## WSeS [C2/m], freestanding sheet, thickness of 2 layers
HSE06@PBE results
computed Eg: 1.88 eV
experiment: WSeS (P3m1): optical gap = 1.9 eV (film, 1 layer, 0 K, photoluminescence)

## GeNiSi, thin film exposing the (110) face, about 8 Å thick, with iron in place of the outermost silicon
AM05 results
total magnetic moment per atom: 0.52 μB/atom

## BiSbTe₃ [R3m], freestanding sheet, thickness of 3 layers
r²SCAN+rVV10 results
remark: doubtful
electron affinity (EA): 4.27 eV

## IrCoCu2Al4 [Cmm2], neutral Al-on-Co antisite, 32-atom cell, from the pure elements
DFT (LDA) results
remark: doubtful: it includes the strain energy of another functional's geometry
E_form: 2.76 eV

## Sn₄As₃ [R-3m], (10-11) face, 10.6 Å thick film
DFT-PBEsol results
average nearest-neighbor distance ⟨dNN⟩: 2.741 angstrom
height difference between the highest and lowest nuclei in the film: 9.839 angstrom
minimum interatomic distance: 2.690 angstrom

## In₂AlP₂As [P3m1], (11-20) face, 8.3 Å thick film
DFT-PBE results
surface energy σ: 0.60 J/m²

## 4H-SiC [P6₃mc], neutral carbon self-interstitial (Cᵢ), supercell size: 72 atoms, chemical potential limit: Si-rich
SevenNet-l3i5 (machine-learned potential) results
E_form: 4.48 eV

## ZrMoS₄ [Cm], freestanding sheet, 1-layer slab
PBE+D3(BJ) results
ΔHf: -1.03 eV atom⁻¹

## FeCoP [Pnma], (001) surface, 6.5 Å film
PET-OMat-S (machine-learned potential) results
surface energy σ: 1.99 J/m²

## MoRuNi [C2/m]
DFT-r2SCAN results
ΔHf: 0.11 eV atom⁻¹

## Bi₂O₂Se [I4/mmm], neutral bismuth-on-selenium antisite (Bi_{Se}), periodic cell with 25 atoms
DFT-PBE results
average outward breathing displacement of the defect's nearest neighbours: 0.009 angstrom
largest displacement of a host atom: 0.031 angstrom

## B20 CoSi [P2₁3], (001) face, 11.0 Å thick film
DFT-PBE results
remark: doubtful: it includes the strain energy of another functional's geometry
surface energy σ: 1.88 J/m²